At the r²SCAN+D3(BJ) level, hexagonal CaH2 (unrelaxed symmetry: Cmcm) shows a V/N of 10.9 Å3/atom. When CaH2 (Pnma) is measured, the volume is 12.25 Å³/atom (150 K, diffraction).